Calculated properties

| compound | symmetry | case | measured | functional | remark | result |
|---|---|---|---|---|---|---|
| MgC2 | P42/mnm | biaxially strained by +1.5% in the (110) plane, cell otherwise fixed | - | PET-MAD-S 1.6 (machine-learned potential) | - | energy relative to the unstrained cell 3.763 meV/atom; mean in-plane stress, positive in tension 2.980 GPa |
| V3FeAl2C2 | P3m1 | +1% biaxial strain in the (0001) plane | - | r2SCAN | - | density of states within about 0.2 eV of the Fermi level 0.438 states/eV per atom; spin polarisation near the Fermi level -25.11 %; largest spin moment on one atom 1.959 μB; energy relative to the unstrained cell 2.308 meV/atom; mean in-plane stress, positive in tension 3.346 GPa |
| Pb5Si8C | R3m | with the lattice vectors of Sn5Si8C | - | LDA | - | density of states within about 0.4 eV of the Fermi level 0.227 states/eV per atom |
| monoclinic benzene (C6H6) | P21/c | under 1 GPa pressure | - | r²SCAN+D3(BJ) | - | theoretical smallest direct gap 4.489 eV |
| SrMnAl6 | P4/mmm | - | - | LDA | - | volume 19 Å³ per atom |
| Mo2ReS4Se2 | Cm | (001) biaxial strain, ε = -0.75% | - | rev-vdW-DF2 | - | energy relative to the unstrained cell 0.834 meV/atom; mean in-plane stress, positive in tension -0.866 GPa |
| ilmenite-type ZnSnO3 | R-3 | under 10 GPa pressure | ZnSnO3 (ilmenite, R-3) at ambient pressure: a = 5.284, c = 14.091 Å (powder X-ray diffraction) | HSE06 | - | lattice constant a 5.234 Å; lattice constant c 13.74 Å; density 7.091 g/cm³; mean distance to the nearest neighbour 2.004 Å; mean distance from the Zn site to its 6 nearest neighbours 2.121 Å |
| NaTlMnH6 | F-43m | - | - | MACE-MPA-0 (machine-learned potential) | not the ground state | volume 12 Å³ per atom |
| B19 TiPd | - | -1% uniaxial strain parallel to [001] | unstrained TiPd (Pm-3m): volume 16.08 Å³/atom (diffraction) | r2SCAN | - | volume 15 Å³ per atom |
| β-GaSe | - | -0.5% uniaxial strain parallel to [0001] | unstrained GaSe (phase not stated): refractive index 2.94 (at 589 nm) | r²SCAN+D3(BJ) | - | onset of strong absorption (10 per μm) 3.135 eV; reflectance at 589 nm 24.87 %; refractive index at 589 nm 2.988; extinction coefficient at 589 nm 0.049; refractive index at 193 nm 1.848; extinction coefficient at 193 nm 2.025 |
| Al8Pb | I4/mmm | - | - | PBEsol | - | density of states within about 0.2 eV of the Fermi level 0.416 states/eV per atom |
| rhombohedral LaCrO3 | - | - | LaCrO3 (Pnma): ordered moment 2.45 μB (for Cr, 4.2 K); LaCrO3 (orthorhombic, Pnma): optical gap 3.4 eV (optical measurement) | HSE06 | - | theoretical smallest direct gap 4.484 eV; largest spin moment on one atom 2.794 μB |
| PbSiP2 | I-42d | - | - | PBEsol | doubtful: the gap is so narrow that the bands may be crossed or inverted | theoretical band gap 0.1 eV |
| GaSCl | R3m | - | - | PBEsol+D3 | - | theoretical smallest direct gap 2.445 eV |
| Sb4MnSe8 | R-3m | with the lattice vectors of Ti4MnSe8 | - | TASK | - | density of states within about 0.4 eV of the Fermi level 0.236 states/eV per atom; spin polarisation near the Fermi level 6.50 %; largest spin moment on one atom 3.911 μB |
| Rb3CrO8 | I-42m | - | - | HSE06 | - | net moment 0.1 μB per atom |
| Hf4CrAlN2 | P-6m2 | - | - | r²SCAN-L | doubtful | density of states within about 0.2 eV of the Fermi level 1.077 states/eV per atom |
| Ir7Hg | Fm-3m | with the lattice vectors of Ir7In | - | r2SCAN | - | longitudinal speed of sound in a polycrystal 5.088 km/s; transverse speed of sound in a polycrystal 2.771 km/s; elastic Debye temperature 374.6 K |
| ordered Zr0.5Ti0.5O2 | P-421m | +2% uniaxial strain parallel to [001] | - | PBEsol | - | hole mass (harmonic mean over directions) 2.120 m_e; energy relative to the unstrained cell 5.023 meV/atom; uniaxial stress, positive in tension 7.086 GPa |
| Zn2TiTe4 | I-42m | - | - | r2SCAN | - | energy of formation -0.5 eV per atom |
| PuIn2 | Fd-3m | - | - | MACE-MPA-0 (machine-learned potential) | - | volume 26 Å³ per atom |
| TaRh | Pmma | - | - | SCAN | doubtful: it includes the strain energy of another functional's geometry | energy of formation -0.5 eV per atom |
| MgCoCu2B | P4/mmm | - | - | BEEF-vdW | - | volume 12 Å³ per atom |
| CuGe2P3 | Imm2 | - | - | r2SCAN | - | volume 19 Å³ per atom |
| PSe2 | R-3m | - | - | vdW-DF-cx | - | density of states within about 0.2 eV of the Fermi level 0.445 states/eV per atom |
| BiAs2InSe2Te4 | Pm | biaxially strained by +3% in the (001) plane, cell otherwise fixed | - | HSE06 | - | theoretical smallest direct gap 0.749 eV |
| SnCl2F | I4/mmm | - | - | PET-OMat-S+D3(BJ) (machine-learned potential) | - | volume 30 Å³ per atom |
| ZrSnSe2Te2 | P-3m1 | -3% biaxial strain in the (0001) plane | - | LDA | - | theoretical band gap 0.0 eV |
| Au2Al | Immm | on the lattice of Cd2Al | - | PBEsol | doubtful | mean distance to the nearest neighbour 2.933 Å |
| C11b Cr2Al | - | +0.5% uniaxial strain parallel to [001] | - | TM | - | volume 12 Å³ per atom |
| rhombohedral S | - | - | S (Fddd): refractive index 2.038 (native sulphur) | G0W0+BSE | - | binding energy of the lowest direct exciton 1.055 eV; energy of the lowest bright exciton 3.465 eV; reflectance at 589 nm 14.83 %; refractive index at 589 nm 2.252 |
| TiNi4Al5 | P4/mmm | - | - | PBEsol | - | volume 13 Å³ per atom |